Ca1 Cu1 P2 Sr1 (No. 36) was studied in PET-MAD-S 1.6 (machine-learned potential), where its mean atomic volume equals 22.5 A^3/atom.
When C10H8 (P21/c) at ambient pressure is measured, the volume is 9.51 Å³/atom (293 K, diffraction). Within MACE-MPA-0+D3(BJ) (machine-learned potential), naphthalene (C10H8) (at p = 0.5 GPa) (remark: doubtful: it relaxed to a cell whose proportions differ from the given one's by over 8%) is found to have a mean atomic volume of 9.3 A^3/atom.
Bi2 O1 Se1 Sr5 (No. 123) was studied in r2SCAN+rVV10, where its mean atomic volume equals 31.8 A^3/atom.
Within PET-OMat-S (machine-learned potential), Ru2 Si1 (No. 194) is found to have a mean atomic volume of 13.4 A^3/atom.
When Bi2 S3 (Pnma) is measured, the volume is 25.36 Å³/atom (diffraction). Within DFT-r2SCAN, Bi2 S3 (No. 56) is found to have a mean atomic volume of 29.2 A^3/atom.
Within DFT-r2SCAN, Ba2 Fe3 O8 Y1 (No. 123) is found to have a mean atomic volume of 13.0 A^3/atom.
As measured, unstrained Pd2 V1 (Immm) has a volume of 14.18 Å³/atom (diffraction). Pd2 V1 (No. 71) (-1% isotropic strain within the (010) plane) was studied in DFT-PBEsol, where its mean atomic volume equals 13.7 A^3/atom.
Br5 Lu2 (No. 11) (-1.5% [010] uniaxial strain) was studied in HSE06+D3(BJ), where its mean atomic volume equals 26.8 A^3/atom.
Ag2 Al5 Cu1 (No. 65) (-2.25% isotropic strain within the (010) plane) was studied in DFT-PBEsol, where its mean atomic volume equals 15.1 A^3/atom.
Within DFT-PBEsol, Mn4 Mo5 Nb1 (No. 123) is found to have a mean atomic volume of 13.7 A^3/atom.
Experimentally, La1 O4 V1 (P21/c) has a volume of 13.90 Å³/atom (293 K, diffraction). Within optPBE-vdW, La1 O4 V1 (No. 88) is found to have a mean atomic volume of 13.8 A^3/atom.
Al6 Mo1 Nb1 (No. 123) (-4.5% [001] uniaxial strain) was studied in SevenNet-0 (machine-learned potential), where its mean atomic volume equals 15.4 A^3/atom.
Experimentally, AuCu3 (Pm-3m) has a volume of 13.08 Å³/atom (diffraction). Within SevenNet-l3i5 (machine-learned potential), auricupride (AuCu3) is found to have a mean atomic volume of 13.4 A^3/atom.
Within DFT-PBEsol, Hf4 N6 Nb1 W1 (No. 38) is found to have a mean atomic volume of 10.9 A^3/atom.
In3 Ni1 Pt1 (No. 10) was studied in DFT-r2SCAN, where its mean atomic volume equals 19.1 A^3/atom.
Within PET-OMat-S (machine-learned potential), Pd6 Se1 (No. 166) (+2% [1-100] uniaxial strain) is found to have a mean atomic volume of 15.7 A^3/atom.
Al1 B5 N6 (No. 156) (-1.2% isotropic strain within the (10-10) plane) was studied in PET-MAD-S 1.6 (machine-learned potential), where its mean atomic volume equals 6.5 A^3/atom.
Within MACE-MPA-0 (machine-learned potential), Fe4PtPd (F-43m) (+1% uniaxial strain along [001]) is found to have a mean atomic volume of 13.2 A^3/atom.
Within BEEF-vdW, KPH (P1) is found to have a mean atomic volume of 26.9 A^3/atom.
Hf6RhIn2 (P-62m) was studied in SevenNet-0 (machine-learned potential), where its mean atomic volume equals 21.4 A^3/atom.
Measurements on unstrained CaTiO3 (I4/mcm) find a volume of 11.76 Å³/atom (298 K, diffraction). tetragonal CaTiO3 perovskite (-0.75% [110] uniaxial strain) was studied in MACE-MPA-0 (machine-learned potential), where its mean atomic volume equals 11.5 A^3/atom.
Within PET-OMat-S (machine-learned potential), Au5 Cr1 (No. 12) (+2% [001] uniaxial strain) is found to have a mean atomic volume of 17.5 A^3/atom.
Within DFT-PBEsol, IrPd3 (Pm-3m) is found to have a mean atomic volume of 14.4 A^3/atom.
Within DFT-r2SCAN, Al12 Co1 Cu1 (No. 148) is found to have a mean atomic volume of 14.8 A^3/atom.